First-principles data

1. Ge2Si (space group C2/m), -0.5% biaxial strain in the (001) plane: PBE atomic volume 23 Å³ per atom
2. ordered In₀.₅Ga₀.₅S (space group P3̄m1): PET-OMat-S+D3(BJ) (machine-learned potential) atomic volume 24 Å³ per atom
3. MoW₄Nb₃ (space group Cmm2), +1% (001) biaxial strain: PBE N(E) within ~0.2 eV of EF 0.635 states/eV per atom, E_strain 3.740 meV per atom, mean in-plane stress σ∥ (positive = tensile) 3.757 GPa
4. ZrHf₂S₆ (space group P3̄m1): HSE06@PBE calculated Eg (direct) 2.600 eV
5. GaB₃As₂Sb₂ (space group P3m1), under 12 GPa: PBEsol length of lattice vector a 3.540 Å, lattice constant c 11.94 Å, D_calc 6.349 g cm⁻³, mean nearest-neighbour distance 2.110 Å, shortest center-to-vertex distance in the Ga coordination polyhedron 2.302 Å, first-shell Ga bond distance (max.) 2.513 Å
6. Ho2Mn2O7 (space group Fd-3m): PBE+U atomic volume 11 Å³ per atom
7. HfSnS4 (space group Cmmm), +0.75% uniaxial strain along [100]: PBEsol first-shell S bond distance (max.) 2.636 Å, average lateral strain -0.102 %
8. GeBi₂Se₂Te₂ (space group R3̄m): LDA atomic volume 28 Å³ per atom
9. MoZrTi₂Si₄ (space group C2/m): MACE-MPA-0 (machine-learned potential) atomic volume 16 Å³ per atom
10. Al₂In₂AsPSb₂ (space group Pmm2): PET-MAD-S 1.6 (machine-learned potential) atomic volume 28 Å³ per atom
11. h-BN (space group P6₃/mmc), sheared by +5.4% between the [11̄00] and [112̄0] axes: rev-vdW-DF2 calculated bandgap 3.5 eV [experimental value: unstrained BN (hexagonal layered, P63/mmc): band gap = 6.08 eV (two-photon excitation spectroscopy)]
12. Nb₂Zr₃C₅ (space group I4/mmm), under 20 GPa: PET-MAD-S 1.6 (machine-learned potential) atomic volume 11 Å³ per atom
13. Sc4InGaN6 (space group C2/m), -4.5% biaxial strain in the (001) plane: LDA (remark: doubtful) CBM effective mass 0.44 m₀
14. Mn₂Se₃O₉ (space group P6₃/m): PBE+U atomic volume 16 Å³ per atom
15. FeRuBi₂O₆ (space group R3), uniaxial ε_[0001] = +1.6%, ε⊥ = 0: PBE largest atomic spin magnetic moment 3.685 μ_B, uniaxial stress (tension positive) 1.552 GPa
16. cubic ZrBaO₃, initial space group P4mm: MACE-MPA-0 (machine-learned potential) Voigt-Reuss-Hill Poisson ratio ν_VRH 0.260, vL (polycrystal) 6.654 km s⁻¹, polycrystalline transverse sound velocity 3.789 km s⁻¹, Debye temperature ΘD from the average sound velocity 503.7 K [experimental value: Poisson's ratio = 0.31, Debye temperature = 544 K (from elastic constants, ultrasonic pulse echo)]